Q: What does hybrid DFT (HSE06) give for RbEuS2O8 [C2/c]?
A: The calculated max. energy gap near EF is 3.727 eV, the calculated HOMO-LUMO gap is 2.924 eV and the largest on-site spin moment is 5.979 μB.

Task: estimate the HSE06+D3(BJ) result for a Br-for-S substitution (site 4 of 5) in Ga8Te3S5 [P1] (1 in 10).
Answer: calculated max. energy gap near EF 0.605 eV and calculated HOMO-LUMO gap 0.000 eV

Q: What does hybrid DFT (HSE06) give for a neutral Rb-site vacancy (17-fold site) in Rb2ZnAsH [P21/m] (30-atom cell) (remark: doubtful: a hybrid seldom loses a moment, so this one has probably kept a false state from its start)?
A: The calculated max. energy gap near EF is 1.999 eV, the calculated HOMO-LUMO gap is 0.000 eV, the net magnetic moment of the simulation cell (spin only) is 0.010 μB and the largest on-site spin moment is 0.102 μB.

Q: What does r2SCAN+D3(BJ) give for In4PAs3 [Pmn21]?
A: The calculated max. energy gap near EF is 0.253 eV and the calculated HOMO-LUMO gap is 0.253 eV.

Q: What does hybrid DFT (HSE06) give for a Se-for-Sb substitution (site 1 of 2) in Al2AsSb [Pmm2] (1 in 12)?
A: The calculated max. energy gap near EF is 1.258 eV and the calculated HOMO-LUMO gap is 0.000 eV.

Q: What does DFT (PBEsol) give for KTeOF3 [P21]?
A: The calculated max. energy gap near EF is 4.331 eV and the calculated HOMO-LUMO gap is 4.331 eV.

Task: estimate the DFT (PBEsol) result for a Si-for-Ti substitution in rhombohedral BaTiO3 (25% Si).
Answer: calculated max. energy gap near EF 2.838 eV and calculated HOMO-LUMO gap 2.838 eV
As measured, undoped BaTiO3 (P4mm) has a band gap of 3.25 eV.

Q: What does GW (G₀W₀@r2SCAN) give for a Cd-for-Zn substitution (site 1 of 4) in Zn6SeTe5 [Pmm2] (1 in 12)?
A: The calculated max. energy gap near EF is 2.128 eV and the calculated HOMO-LUMO gap is 2.128 eV.

Q: What does hybrid DFT (HSE06) give for V3GaO8 [Cm] (remark: doubtful)?
A: The calculated max. energy gap near EF is 0.811 eV.

Task: estimate the hybrid DFT (HSE06) result for Pb4S3Te [Cm].
Answer: calculated max. energy gap near EF 0.751 eV and calculated HOMO-LUMO gap 0.751 eV

Q: What does hybrid DFT (HSE06) give for an Y-for-Sn substitution in kesterite Cu2ZnSnS4 (1 in 4)?
A: The calculated max. energy gap near EF is 1.428 eV and the calculated HOMO-LUMO gap is 0.000 eV.

Task: estimate the HSE12s result for Sn substituting for Se in zinc-blende CdSe [F-43m] (1 in 16).
Answer: calculated max. energy gap near EF 0.513 eV, calculated HOMO-LUMO gap 0.000 eV, net magnetic moment of the simulation cell (spin only) 2 μB and largest on-site spin moment 0.524 μB
Measurements on undoped CdSe (sphalerite, F-43m) find a band gap of 1.7 eV (300 K, direct).

Task: estimate the revTPSS result for a Ca-for-Na substitution in Cs2NaLiTe2 [P-4m2] (1 in 4).
Answer: calculated max. energy gap near EF 2.408 eV and calculated HOMO-LUMO gap 0.000 eV

Q: What does HSE12 give for a neutral As-on-Sb antisite defect in Al6As5Sb [Pmm2] (48-atom cell)?
A: The calculated max. energy gap near EF is 1.995 eV and the calculated HOMO-LUMO gap is 1.995 eV.

Q: What does hybrid DFT (HSE06) give for a Sc-for-Bi substitution (6-fold site) in BiO2 [P-1] (1 in 12) (remark: doubtful: this method may have relaxed the cell to another structure than the given one)?
A: The calculated max. energy gap near EF is 1.402 eV and the calculated HOMO-LUMO gap is 0.193 eV.
Experimentally, undoped BiO2 (monoclinic, C2/c) has an optical gap of 2.0 eV (powder, UV-Vis diffuse reflectance).

Task: estimate the revM11 result for a Cu-for-Si substitution in cubic perovskite SrSiO3 (1 in 8) (remark: doubtful: the moment doesn't fit the electron count, so bands are partly filled on this k-mesh).
Answer: calculated max. energy gap near EF 4.909 eV, calculated HOMO-LUMO gap 0.000 eV, net magnetic moment of the simulation cell (spin only) 2.5 μB and largest on-site spin moment 1.107 μB

Task: estimate the hybrid DFT (HSE06) result for an As-for-O substitution in Cs3TeO4F [P-43m] (1 in 16).
Answer: calculated max. energy gap near EF 1.203 eV, calculated HOMO-LUMO gap 0.764 eV, net magnetic moment of the simulation cell (spin only) 1 μB and largest on-site spin moment 0.391 μB

Q: What does DFT (r2SCAN) give for a Sr-for-La substitution in LaSc3O6 [R3] (1 in 4)?
A: The calculated max. energy gap near EF is 4.795 eV and the calculated HOMO-LUMO gap is 0.000 eV.

Task: estimate the r2SCAN+rVV10 result for a neutral F-site vacancy (6-fold site) in Rb4TlF5 [I4] (40-atom cell).
Answer: calculated max. energy gap near EF 3.099 eV and calculated HOMO-LUMO gap 1.103 eV

Q: What does N12-SX give for chalcopyrite CuGaSe2 [I-42d]?
A: The calculated max. energy gap near EF is 1.348 eV and the calculated HOMO-LUMO gap is 1.348 eV.
As measured, it has a band gap of 1.63 eV.

Q: What does vdW-DF-cx give for Tl substituting for K in KCuO [I4/mmm] (1 in 12)?
A: The calculated max. energy gap near EF is 1.386 eV and the calculated HOMO-LUMO gap is 1.386 eV.

Q: What does hybrid DFT (HSE06) give for Pb substituting for Bi in a sheet of SnBiSbTe4 (1 in 4)?
A: The calculated max. energy gap near EF is 0.938 eV and the calculated HOMO-LUMO gap is 0.000 eV.

Q: What does DFT (r2SCAN) give for a F-for-Si substitution (site 2 of 3) in orthorhombic BaSi2 (1 in 16) (remark: doubtful)?
A: The calculated max. energy gap near EF is 0.352 eV.
In experiments on undoped BaSi2 (Pnma), the band gap is 1.24 eV (diffuse reflectance).

Task: estimate the PBE0 result for a Cu-for-Ag substitution (site 2 of 2) in KAgCdSe2 [P-1] (1 in 6) (remark: doubtful: the step to a band edge, which was taken from another method's bands, may not hold here).
Answer: calculated max. energy gap near EF 3.341 eV and calculated HOMO-LUMO gap 3.341 eV

Task: estimate the r2SCAN-L result for a Ga-for-Sn substitution in MgTl2SnTe4 [I-42m] (1 in 4).
Answer: calculated max. energy gap near EF 0.838 eV and calculated HOMO-LUMO gap 0.000 eV

Task: estimate the DFT (PBEsol) result for a neutral Ti-site vacancy in NaBiTi2O6 [P4mm] (40-atom cell).
Answer: calculated max. energy gap near EF 2.072 eV and calculated HOMO-LUMO gap 2.072 eV
When undoped Bi0.5Na0.5TiO3 (rhombohedral perovskite, R3c) is measured, the band gap is 3.07 eV (powder, UV-vis absorption).

Task: estimate the DFT (PBEsol) result for a neutral Se interstitial in Ba3SSe2 [C2/c] (36-atom cell).
Answer: calculated max. energy gap near EF 1.811 eV and calculated HOMO-LUMO gap 1.811 eV

Task: estimate the hybrid DFT (HSE06) result for a Cl-for-O substitution in AgZn2AlO4 [I-42m] (1 in 20).
Answer: calculated max. energy gap near EF 1.753 eV and calculated HOMO-LUMO gap 0.000 eV

Task: estimate the DD-r2SCANH result for LiMgCl2Br [P21/m].
Answer: calculated max. energy gap near EF 8.049 eV and calculated HOMO-LUMO gap 8.049 eV

Q: What does DD-PBE0 give for Ag substituting for Zn (site 3 of 6) in MgZn6O7 [Cm] (1 in 18)?
A: The calculated max. energy gap near EF is 1.443 eV, the calculated HOMO-LUMO gap is 1.401 eV, the net magnetic moment of the simulation cell (spin only) is 1 μB and the largest on-site spin moment is 0.383 μB.

Q: What does DFT (r2SCAN) give for a neutral Zn vacancy (site 2 of 2) in Mg3Cd3Zn2S8 [P-4] (32-atom cell) (remark: doubtful: the cell, or its vacuum, may be too small for this result)?
A: The calculated max. energy gap near EF is 1.807 eV and the calculated HOMO-LUMO gap is 0.472 eV.

Task: estimate the hybrid DFT (HSE06) result for a Li-for-Mg substitution in MgZrO3 [R-3] (1 in 8) (remark: doubtful: the cell isn't fully relaxed).
Answer: calculated max. energy gap near EF 5.791 eV, calculated HOMO-LUMO gap 0.000 eV, net magnetic moment of the simulation cell (spin only) 1 μB and largest on-site spin moment 0.242 μB